First-principles data

[rSCAN] SiGe₅N₈ [R3̄m] (remark: doubtful: it includes the strain energy of another functional's geometry): formation energy referenced to the Fd3̄m phases of Ge₃N₄ and Si₃N₄ = 2.165 meV per atom
[GGA-PBEsol] bismuth-I, (112̄0) surface plane, 6.9 Å thick film: E_vac − E_VBM = 4.37 eV
[PW91] tistarite (titanium(III) oxide), Sn_Ti center, 25% Sn substitution (remark: doubtful): near-Fermi-level density of states (DOS, window half-width ≈ 0.4 eV) = 0.687 states/eV per atom
[PET-OMat-S+D3(BJ) (machine-learned potential)] PbSiN₂ [P3m1] (remark: doubtful: the cell is unstable against strain in DFT): elastic constant C11 = 260.0 GPa, elastic constant C12 = 77.51 GPa, elastic constant C13 = 1.22 GPa, elastic constant C33 = 63.18 GPa, elastic constant C44 = -10.00 GPa
[GGA-PBE] sodium [Pm3̄n]: calculated density = 1.020 g/cm³; vs experiment: Na (cubic, Im-3m): density 0.971 g/cm³ (298 K)
[GGA-PBEsol] W₃GeSi₅ [Cm], As_Si center (site 1 of 5), site fraction 1/15: a = 8.537 Å, b = 3.232 Å, cell parameter along the c axis = 9.690 Å, mean dopant–neighbour distance over the 10 closest atoms = 2.661 Å, lattice volume change on a per-atom basis = 0.886 %
[GGA-PBE] Sn₂GeSi₂CN₈ [Pm]: calculated density = 4.807 g/cm³, average nearest-neighbor distance ⟨dNN⟩ = 1.723 Å, a = 7.955 Å, b = 3.073 Å, cell parameter along the c axis = 7.965 Å, β (conventional cell) = 119.6 °
[LAK] metacinnabar (mercury sulfide), (110) surface plane, 22.9 Å thick film: electron affinity χ = 5.34 eV
[r²SCAN] Nb₃AlCN₃ [Pmm2], P_C center, site fraction 1/4: a = 3.076 Å, b = 4.426 Å, cell parameter along the c axis = 6.324 Å, mean dopant–neighbour distance over the 6 closest atoms = 2.401 Å, lattice volume change on a per-atom basis = 3.579 %
[GGA-PBEsol] HfPtS₄ [P2/m], 2D sheet, 3-layer slab: E_vac − E_VBM = 6.03 eV
[DFT-LDA] VTaC₂ [P6̄] (remark: doubtful: it includes the strain energy of another functional's geometry): formation energy = -0.01 eV/atom
[r²SCAN] Cd₃Hg₂S₃Se₂ [R3m], (112̄0) surface plane, 4.3 Å thick film: average nearest-neighbor distance ⟨dNN⟩ = 2.493 Å, film thickness measured between the outermost atomic centers = 2.779 Å, minimum distance between any two atoms = 2.459 Å
[GGA-PBEsol] vacancy-ordered double perovskite cesium tin(IV) iodide, (111) surface plane, 13.3 Å thick film: E_vac − E_VBM = 5.62 eV; vs experiment: Cs2SnI6 (Fm-3m): ionisation energy 5.94 eV (powder, 300 K, UPS)
[GGA-PBEsol] Cd₃Ga₂O₆ [Cm], Vac_O× center (site 2 of 6), periodic cell with 33 atoms: mean radial displacement of the defect's first coordination shell (positive outward) = -0.295 Å, maximum atomic displacement in the host lattice = 0.303 Å
[DFT-LDA] VSSe [P6₃mc], 2D sheet, 4-layer slab (remark: doubtful): vacuum work function = 6.03 eV
[GGA-PBE] CdZnS₂ [Pm], Vac_Cd× center (site 3 of 3), periodic cell with 24 atoms: mean radial displacement of the defect's first coordination shell (positive outward) = -0.092 Å, maximum atomic displacement in the host lattice = 0.192 Å